With r2SCAN meta-GGA, we obtain for La3S4 in I-43d a magnetic moment per atom of 0.00 μ_B/atom. Calculations on BaV2O8Se in Pnma, orthorhombic with revPBE (remark: it relaxed far from the starting structure) yield an enthalpy of formation of -2.03 eV atom⁻¹. Calculations on wakefieldite (cerium vanadate) with optB88-vdW yield a magnetic moment per atom of 0.17 μ_B/atom. Calculations on wulfenite (lead molybdate) with rVV10 (remark: without LO-TO splitting) yield a highest optical phonon frequency at Γ of 836 cm-1. In the lab, it shows a highest zone-centre phonon of 866 cm⁻¹ (powder, Raman). With CAM-B3LYP, we obtain for α-copper(I) azide (at the r2SCAN geometry) a computed energy band gap of 5.13 eV. In the lab, CuN3 (I41/a) shows a band gap of 4.17 eV. Calculations on Ru2CeSi2 in I4/mmm, tetragonal with r²SCAN+D4 yield a magnetic moment per atom of 0.19 μ_B/atom. Calculations on CsOH in Cmc21 with HSEsol yield an average volume per atom of 17.6 Å3/atom. Calculations on pyrochlore neodymium zirconate with MS2 yield a length of lattice vector a of 10.669 Å. Measurements on Nd2Zr2O7 (Fd-3m) find a = 10.651 Å (cubic pyrochlore, 300 K, powder XRD). Calculations on D023 HfAl3 in I4/mmm with DFT-LDA yield an average volume per atom of 16.3 Å3/atom. With vdW-DF-cx, we obtain for 2H-tungsten diselenide an average volume per atom of 20.2 Å3/atom. As measured, WSe2 (P63/mmc) has a volume of 20.15 Å³/atom (diffraction). Calculations on tetragonal strontium tungstate with PBE+U (remark: without LO-TO splitting) yield a highest optical phonon frequency at Γ of 897 cm-1. Experimentally, SrWO4 (I41/a) has a highest zone-centre phonon of 921 cm⁻¹ (room-temperature Raman scattering). With RPBE, we obtain for infinite-layer NiLaO2 an average volume per atom of 13.7 Å3/atom.